Computed values

r²SCAN+rVV10 predicts that Cs2KBiCl6 in P2_1/c, #14 has a volume of 34.6 Å³ per atom.
HSE06 predicts that calcium diamide in C2/m, #12 has a calculated least direct gap of 4.11 eV.
r²SCAN gives CaTb2Mg2Ni3 in Cm, #8 a formation energy of -0.21 eV per atom.
r²SCAN predicts that H_i in C14 YMg2 has a binding energy of one added H atom of 0.58 eV, a volume that one added H atom takes up of 1.0 Å³ and a change of the cell's net moment with one H atom added of 0.00 μB.
Our DFT code (PBEsol) predicts that AlN: AlN with 1 C and 3 O added, and 1 Al and 2 N removed, in charge state −1, structure be0036 has an energy from the start of -3.26 eV.
PBE predicts that the (001) surface of LiIr3 in Imm2 has a surface energy of 2.14 J/m².
r²SCAN+rVV10 predicts that Cd(OH)2·2H2O in C2/m, #12 has an energy above competing phases of 6 meV/atom.
r²SCAN+rVV10 gives K2Mg2Te3 in I-4m2 a volume of 34.4 Å³ per atom.
In the lab, NaGdS2 (R-3m) shows a saturation moment per atom of 1.8 μB (powder, 0.5 K, SQUID magnetometry). PBEsol predicts that sodium gadolinium sulfide in R-3m, #166 has a magnetic moment of 0.00 μB per atom.
Our DFT code (LDA) gives CH3-grafted silicon (111) with an applied strain of +1% a grafting energy of 0.278 eV per site and an ionisation potential of 3.83 eV.
r²SCAN predicts that scandium oxide fluoride(011) in Fddd, #70 (alternate slab termination) (remark: may be polar) has a surface energy of 1.22 J/m².
r²SCAN gives CaLaSi2(001) in Pmmn, #59 a surface energy of 0.57 J/m².
Quantum ESPRESSO (PBE, charged gate) predicts that H|Ge1Si2|CN at +2.9% strain with 11.5×10¹² electrons per cm² has a Stark shift of the gap of 34 meV, a gate voltage of 1.58 V and a capacitance-equivalent thickness of 1.74 nm.
r²SCAN+rVV10 gives YOs2Si2 in I4/mmm, #139 a formation energy of -0.77 eV per atom.
Our DFT code (r²SCAN) gives 10^19 cm⁻³ Nb-doped MoS2 from growth at 475 °C and anion share 0.1 (remark: an upper limit) a log10 of the compensating charge per cm³ of 12.
Experiment gives W2B (I4/mcm) a formation enthalpy of -65.3 kJ/mol (tetragonal C16 CuAl2-type, 298 K). r²SCAN gives tungsten hemiboride in I4/mcm, #140 a formation energy of -0.26 eV per atom.
HSE06 predicts that CuScSe2 in C2/m has a calculated least direct gap of 1.61 eV.
r²SCAN predicts that RhIrGa2 in Fm-3m, #225 has a formation energy of -0.59 eV per atom.
r²SCAN gives Au3InPb in P2_1/c, #14 a formation energy of -0.13 eV per atom.
r²SCAN predicts that Pb2Zn(BO3)2 in R-3, #148 has a density-of-states mass of the electrons of 4.15 mₑ, an electron mass in the lightest direction of 0.73 mₑ, an electron mass in the heaviest direction of 38.12 mₑ, an electrons' distance to the next band at their edge of 1.39 eV, a density-of-states mass of the holes of 7.82 mₑ and a hole mass in the lightest direction of 1.36 mₑ.
PBE gives La3Ac(111) in Pm-3m, #221 a surface energy of 0.66 J/m².
PBEsol gives dilute Sn in Ag (400 °C, −1.5 GPa) (remark: positive pressure is hydrostatic tension) an exchange barrier of 0.511 eV and a solute's relaxation volume of 4.71 Å³.
PET-MAD, on a structure that it relaxed and DFT didn't gives Au2TlP2(110) in Cmcm, #63 an adsorption energy of H by a learned potential, which relaxed the structure of -0.24 eV, an adsorption energy of S by a learned potential, which relaxed the structure of -0.55 eV and an adsorption energy of H less that of S by a learned potential, which relaxed the structure of 0.31 eV.
r²SCAN predicts that NbAlB4 in P6/mmm has a density of 5.10 g/cm³, a cohesive energy of 6.21 eV/atom and a states at Fermi level of 0.12 per eV per atom.
r²SCAN gives ordered In0.5Al0.5F3 in R-3, #148 a mean surface energy of the equilibrium shape of 0.94 J/m², a share of the equilibrium shape on its main form of face of 33 %, a flatness of the equilibrium shape of 1, an elongation of the equilibrium shape of 1.04, a sphericity of the equilibrium shape of 0.95 and a formation energy of a 5 nm particle of -3.244 eV per atom.
PBE gives the H3CO–Si(O)–S–Si–H surface dimer a strain and crowding energy of 0.80 eV per dimer and an ionisation energy of 4.27 eV.
r²SCAN gives CsPaO3 in Pm-3m, #221 a magnetic moment of 0.00 μB per atom.
r²SCAN gives TiNb4Sn2Si in I4/mcm, #140 a density of 7.95 g/cm³, an energy above competing phases of -11 meV/atom, a cohesive energy of 5.65 eV/atom and a states at Fermi level of 0.50 per eV per atom.
r²SCAN+rVV10 gives LaPdBi in P-4m2, #115 a magnetic moment of 0.00 μB per atom.
r²SCAN+rVV10 gives Rb2TiF6 in P-3m1 a density-of-states mass of the electrons of 35.97 mₑ, an electron mass in the lightest direction of 33.09 mₑ, an electrons' distance to the next band at their edge of 0.05 eV, a density-of-states mass of the holes of 32.15 mₑ, a hole mass in the lightest direction of 14.22 mₑ and a hole mass in the heaviest direction of 17.27 mₑ.
r²SCAN predicts that Ni2ZrGa(10-10) in P6_3/mmc, #194 (spin polarization neglected) has a work function of 4.11 eV.
r²SCAN predicts that BaPdAl in Cmcm, #63 has a magnetic moment of 0.00 μB per atom.